BaMgO<sub>2</sub> (space group Pnma) was studied in hybrid DFT (HSE06), where its calculated band gap equals 4.4 eV. Within HSEsol, Mg8Sn8Sb15S (space group C2) is found to have a calculated band gap of 0.0 eV. Within hybrid DFT (HSE06), CrSeI (space group Pmmn) is found to have a calculated band gap of 0.9 eV. Within r2SCAN0, CaPtF<sub>6</sub> (space group R-3) is found to have a calculated band gap of 6.3 eV. Within r2SCANh, YAg<sub>16</sub>Ga<sub>15</sub>Te<sub>8</sub>S<sub>24</sub> (space group P1) is found to have a calculated band gap of 2.0 eV. Rb<sub>3</sub>Y(BO<sub>3</sub>)<sub>2</sub> (space group Pnnm) was studied in an optimally tuned hybrid with spin-orbit coupling, where its calculated band gap equals 6.3 eV. Within an optimally tuned hybrid with spin-orbit coupling, Sr<sub>2</sub>SiS<sub>4</sub> (space group P2<sub>1</sub>/m) is found to have a calculated band gap of 4.9 eV. Experimentally, it has an optical gap of 4.35 eV (roughly, the onset of absorption, at an unstated temperature, by diffuse reflectance, on a powder). Within hybrid DFT (HSE06), Ca<sub>3</sub>NBr<sub>3</sub> (space group P2<sub>1</sub>/m) is found to have a calculated band gap of 3.8 eV. Ho<sub>3</sub>CrO<sub>6</sub> (space group R-3) was studied in hybrid DFT (HSE06) (remark: 4f levels left out), where its calculated band gap equals 4.9 eV. Within DFT (r2SCAN), ScIrAl (space group Pnma) is found to have a calculated band gap of 0.0 eV. Within hybrid DFT (HSE06), 4H-Ge is found to have a calculated band gap of 0.6 eV. Within hybrid DFT (HSE06), Li5ReN4 (space group Pmmn) is found to have a calculated band gap of 4.1 eV. Within hybrid DFT (HSE06), Y<sub>6</sub>Bi<sub>17</sub>MoO<sub>36</sub> (space group P1) is found to have a calculated band gap of 1.5 eV. Within r2SCAN+U, MnFeSiO<sub>5</sub> (space group Pnnm) is found to have a calculated band gap of 2.1 eV. Cu2CdGeTe2S2 (space group C2) was studied in HSE06 with spin-orbit coupling, where its calculated band gap equals 1.0 eV. Nb<sub>3</sub>Sb<sub>2</sub>Te<sub>5</sub> (space group I-43m) was studied in r2SCANh, where its calculated band gap equals 1.4 eV.